DFT results

CdZn4Se5 in I-4m2, -3% biaxial strain in the (100) plane, other dimensions held / GGA-PBEsol / computed direct band gap 1.109 eV; vs lab value: Cd0.2Zn0.8Se (alloy, zincblende, F-43m): band gap = 2.37 eV (film, 300 K, spectroscopic ellipsometry)
Y2NbTe2S in P-3m1 / r²SCAN / atomic volume 24.2 Å³/atom
wurtzite SiGe in P6$_3$mc, hexagonal, hexagonal wurtzite as starting point / rVV10 (remark: doubtful: it includes the strain energy of another functional's geometry) / E$_{form}$ 0.05 eV/atom
LaYH6O6 in P-6, -1.2% biaxial strain in the (0001) plane / GGA-PBEsol / m$_h$* (harmonic average over directions) 0.979 m₀ / E$_{strain}$ 1.008 meV per atom / mean in-plane normal stress in the tension-positive convention -1.416 GPa
Au1 Cu3 In4 in P2/m, monoclinic / GGA-PBEsol / DOS near E$_F$ (about ±0.2 eV) 0.412 states/eV per atom
Se1 Sn3 Te2 in P$\bar{3}$m1, trigonal / GGA-PBE / mass per unit volume 6.139 g cm⁻³ / nearest-neighbor distance averaged over all atoms 3.123 Å / a-axis length 4.453 Å / lattice constant c 10.87 Å / average of the 6 shortest interatomic distances from the Sn site 3.147 Å
Co1 Fe1 Ni1 Pt1 in Pmmm, orthorhombic / PET-OMat-S (machine-learned potential) / G$_{VRH}$ 96.40 GPa / Hill Young's modulus E$_H$ 245.2 GPa
Al1 As1 In1 P1 in R3m, rhombohedral, (0001) biaxial strain, ε = -1.5% / GGA-PBEsol / lowest ω$_{opt}$(Γ) (< 0 if imaginary) 64.19 1/cm
Al2 B3 Sb5 in R3m, rhombohedral / GGA-PBEsol / atomic volume 22.1 Å³/atom
C2 Ge2 Pb1 Si3 in P3m1, trigonal, constrained to the SnSi$_3$C$_2$Ge$_2$ lattice / GFN1-xTB (tight binding) / DOS near E$_F$ (about ±0.2 eV) 0.230 states/eV per atom
Bi1 Ca2 O6 Ta1 in P4/mmm, tetragonal / GGA-PBE / DOS near E$_F$ (about ±0.2 eV) 0.100 states/eV per atom
1T-SnSe2 in P-3m1, +2.25% uniaxial strain along [11-20], other dimensions held / PET-OMat-S+D3(BJ) (machine-learned potential) / E$_{strain}$ 3.902 meV per atom / σ$_{uniaxial}$ (tensile > 0) 2.067 GPa
Co4 Sc1 Si1 in P$\bar{6}$m2, hexagonal, (0001) biaxial strain, ε = +2.4% / GGA-PBE / out-of-plane strain normal to (0001) -1.847 %
Fe1 Li4 Ni3 O8 in R$\bar{3}$m, rhombohedral / PBE+U / atomic volume 8.9 Å³/atom
Ba2 O6 Ti1 Zr1 in Fm$\bar{3}$m, cubic, uniaxially strained by -1.5% along [110], zero transverse strain / AM05 (remark: doubtful) / m$_h$* (harmonic average over directions) 1.144 m₀
O9 Ta2 Zn4 in P$\bar{3}$c1, trigonal, (10$\bar{1}$0) biaxial strain, ε = +3% / HSE06@PBE / computed E$_g$ 5.13 eV
Ge2 Nb1 Ti1 in Pmm2, orthorhombic / PET-OMat-S (machine-learned potential) (remark: doubtful: it relaxed to a cell whose proportions differ from the given one's by over 8%) / E$_{form}$ -0.35 eV/atom
In1 N4 Sc1 Y2 in Cm, monoclinic, (001) biaxial strain, ε = +2% / GGA-PBEsol / static k value 66.9
C3 Pb1 Si2 in P3m1, trigonal / GW (G₀W₀@LDA) / computed direct band gap 1.841 eV
As1 I1 Pd1 Pt1 in P3m1, trigonal / r²SCAN / DOS near E$_F$ (about ±0.2 eV) 0.607 states/eV per atom / mean Fermi velocity ⟨v$_F$⟩ 3.474 10⁵ m/s
Cd5 Mg3 O8 in P3m1, trigonal / mBJ / electron effective mass 0.48 m₀
HfTi2Ta3N6 in Pmm2, -1.5% uniaxial strain along [001] / r²SCAN / DOS near E$_F$ (about ±0.4 eV) 0.385 states/eV per atom / E$_{strain}$ 2.433 meV per atom / σ$_{uniaxial}$ (tensile > 0) -5.096 GPa
hexagonal GST124 / r²SCAN+rVV10 / computed direct band gap 0.356 eV
Al3 As2 P1 in I$\bar{4}$m2, tetragonal / GGA-PBE / C13 52.85 GPa / C33 110.2 GPa / C44 54.01 GPa / Poisson's ratio ν$_H$ in the Hill approximation 0.256 / empirically estimated Vickers hardness 6.370 GPa / longitudinal sound speed in the polycrystalline material 6.333 km/s
CuSe, sheet / DFT-LDA / work function φ 5.92 eV
Hf1 Si2 Ti1 in Pmc2$_1$, orthorhombic, (001) biaxial strain, ε = +4.5% / revTPSS / DOS near E$_F$ (about ±0.4 eV) 0.352 states/eV per atom
Ag2 Pd1 Sn1 in P3m1, trigonal / DFT-LDA / computed E$_g$ 0.00 eV
delafossite ScCuO$_2$ in R$\bar{3}$m, rhombohedral, +1.2% strain applied along the [0001] axis / GGA-PBEsol / E$_{strain}$ 1.699 meV per atom / σ$_{uniaxial}$ (tensile > 0) 3.721 GPa
PdNi2ZnSb4 in P2/m, +3% biaxial strain in the (100) plane / MACE-MPA-0 (machine-learned potential) / atomic volume 20.5 Å³/atom
lanthanum monoxide in Fm$\bar{3}$m, cubic, constrained to the CeO lattice / r²SCAN / bulk modulus B$_0$ 209 GPa
α-tungsten monoboride in I4$_1$/amd, tetragonal, -4.5% strain applied along the [001] axis / DFT-LDA / DOS near E$_F$ (about ±0.2 eV) 0.305 states/eV per atom
rhombohedral bismuth(III) selenide in R$\bar{3}$m, rhombohedral, (0001) biaxial strain, ε = +2% / PBE0 / computed direct band gap 0.956 eV; vs lab value: unstrained Bi2Se3 (tetradymite, R-3m): band gap = 0.27 eV (298 K)